Within r²SCAN, NaNiSn3O8 (space group Cm) is found to have a largest spin moment on one atom of 0.980 μB. In experiments on FeBO3 (R-3c), the ordered moment is 4.7 μB (for Fe, at 77 K). Within DFT-LDA, calcite-type FeBO3 (space group R-3c) is found to have a largest spin moment on one atom of 3.767 μB. Within PBE+U, LiMnRuO4 (space group Imma) is found to have a largest spin moment on one atom of 4.030 μB. Within r²SCAN, MnNiF4 (space group Cmmm) is found to have a largest spin moment on one atom of 4.149 μB. Within GGA-PBE, V3RhB3 (space group Cmcm) is found to have a largest spin moment on one atom of 0.000 μB. Ba2SrCr2O6 (space group I4/mmm) was studied in PBE+U, where its largest spin moment on one atom equals 2.920 μB. Within r²SCAN, CoZnSnO4 (space group Imma) is found to have a largest spin moment on one atom of 2.670 μB. Within PBE+U, CrV3O6F2 (space group Amm2) is found to have a largest spin moment on one atom of 2.940 μB. Mn2W2O7 (space group C2/m) was studied in PBE+U, where its largest spin moment on one atom equals 4.610 μB. CsCrP2Se7 (space group C2) (under 2 GPa pressure) was studied in GGA-PBE, where its largest spin moment on one atom equals 2.819 μB. Within PBE+U, Ca3InCrO6 (space group R-3c) is found to have a largest spin moment on one atom of 2.890 μB. Within PBE+U, KLi2CrO3 (space group Pnma) is found to have a largest spin moment on one atom of 3.030 μB. CsNiZn3F9 (space group P-6c2) was studied in r²SCAN, where its largest spin moment on one atom equals 1.770 μB. Within GGA-PBEsol, colquiriite-type LiCaCrF6 ([1-100], [0001] shear strain component = +6.75%) is found to have a largest spin moment on one atom of 2.346 μB, an energy relative to the unstrained cell of 7.897 meV/atom and a shear stress of 3.063 GPa. Experimentally, unstrained Mn2V2O7 (alpha, triclinic, P-1) has an ordered moment of 5.19 μB (single crystal, for Mn, 4 K, single-crystal neutron diffraction refinement). Within r²SCAN, β-manganese pyrovanadate (space group C2/m) ((100) in-plane biaxial strain of +3%, no out-of-plane cell relaxation) is found to have a largest spin moment on one atom of 4.438 μB, an energy relative to the unstrained cell of 16.82 meV/atom and a mean in-plane stress, positive in tension of 6.917 GPa. Ba2ZrMnO6 (space group P4/mmm) was studied in r²SCAN+rVV10 (remark: not the ground state), where its largest spin moment on one atom equals 2.516 μB. Measurements on Li2NiW2O8 (P-1) find an ordered moment of 1.8 μB (for Ni, at 1.5 K, by neutron diffraction, on a powder). Li2NiW2O8 (space group P-1) (-0.5% biaxial strain in the (010) plane) was studied in GGA-PBEsol, where its largest spin moment on one atom equals 1.517 μB, its energy relative to the unstrained cell equals 0.550 meV/atom and its mean in-plane stress, positive in tension equals -1.217 GPa. TiVO4 (space group Pmn21) was studied in WC, where its largest spin moment on one atom equals 0.935 μB. CdVO3 (space group Cmcm) (starting from the Cmcm structure) was studied in r²SCAN, where its largest spin moment on one atom equals 1.021 μB. Cd4MnSe5 (space group R3m) (at 4 GPa) was studied in revPBE, where its largest spin moment on one atom equals 4.114 μB. NaFeSn2F11 (space group C2/m) was studied in r²SCAN, where its largest spin moment on one atom equals 3.740 μB. Within r²SCAN, SnV3O7 (space group P21/m) is found to have a largest spin moment on one atom of 1.190 μB. Within GGA-PBE, Hf2Ti2Mn5Ni3 (space group P63/mmc) is found to have a largest spin moment on one atom of 1.470 μB. As measured, unstrained KMnF3 (perovskite, Pm-3m) has an ordered moment of 5 μB (for Mn). Within BLYP, cubic perovskite potassium manganese fluoride (space group Pm-3m) (ε_biax = -2% in the (001) plane) is found to have a largest spin moment on one atom of 4.436 μB.